Crystal & Symmetry & System & experimental value & Theory & Remark & Result \\
\hline
RbKBi4 & I-4m2 & - & - & DFT (PBE) & - & DOS near E$_F$ (about ±0.4 eV) 0.560 states/eV per atom; E$_{mix}$ (ref. KBi$_2$ and RbBi$_2$, both Fd-3m) 1.526 meV/atom \\
WMoS2Se2 & P-3m1 & - & - & r2SCAN+D3(BJ) & - & a-axis length 3.233 angstrom; c-axis lattice parameter 25.41 angstrom \\
WMoSe3Te & P3m1 & neutral W vacancy, 24-atom cell & - & WC & doubtful: the moment doesn't fit the electron count, so bands are partly filled on this k-mesh & net spin magnetization integrated over the cell 1.129 Bohr magnetons; largest atomic spin magnetic moment 0.134 Bohr magnetons \\
YAlO$_3$ & - & slab cut parallel to the (11-20) plane, thickness t ≈ 8 Å (ordered-cell indices) & - & r2SCAN meta-GGA & - & conduction band minimum below the vacuum level 2.1 eV \\
antifluorite Na$_2$S & Fm-3m & (111)-oriented surface, thickness t = 3.8 Å & - & PBE+D3 & doubtful: it includes the strain energy of another functional's geometry & surface energy per unit area 0.4 J/m2 \\
WN & P63/mmc & neutral W vacancy (site 2 of 2), 32-atom cell & - & DFT (PBEsol) & - & DOS near E$_F$ (about ±0.4 eV) 0.316 states/eV per atom \\
W3GeSi5 & Imm2 & As substituting for Si (next to 5 Si and 5 W), 1 in 15 & - & DFT (PBE) & - & DOS near E$_F$ (about ±0.4 eV) 0.192 states/eV per atom \\
monoclinic Al$_5$GaAs$_4$Sb$_2$ & Cm & - & - & r2SCAN+D3(BJ) & doubtful & hole eff. mass (directional harmonic avg.) 0.223 m₀ \\
monoclinic Pt$_3$PdGeSi$_3$ & Pm & - & - & PET-OMat-S (machine-learned potential) & - & ΔE$_f$ -0.6 eV atom⁻¹ \\
Sn3Ge6Se4S2Te3 & Cm & - & - & PET-OMAD-S (machine-learned potential) & - & ΔE$_f$ -0.2 eV atom⁻¹ \\
TiNbC2 & R-3m & (11-20) surface, 4.6 Å film & - & rSCAN & - & workfunction 4.0 eV \\
cubic Te$_3$Se$_5$ & Pm-3m & - & - & PET-OMAD-S (machine-learned potential) & doubtful: the cell and its end members may not have kept one structure & mixing energy relative to Te and Se in the Pm-3m structure -9.204 meV/atom \\
monoclinic GaAlAs$_2$ & Cm & -0.8% (100) biaxial strain ({0001} of the parent hexagonal lattice) & - & DFT (PBEsol) & - & a-axis length 14.93 angstrom; cell parameter along the b axis 3.983 angstrom; c-axis lattice parameter 6.884 angstrom \\
monoclinic Ti$_2$HfMoC$_4$ & P2/m & - & - & r2SCAN meta-GGA & - & DOS near E$_F$ (about ±0.4 eV) 0.339 states/eV per atom \\
ε-FeSi & P213 & (001) surface, 4.4 Å film & - & DFT (PBEsol) & - & largest atomic spin magnetic moment 1.874 Bohr magnetons \\
tetragonal LaFeSi & P4/nmm & (101)-oriented surface, thickness t = 10.5 Å & LaFeSi (P4/nmm): work function 3.2 eV (powder) & DFT (PBEsol) & doubtful & workfunction 3.9 eV \\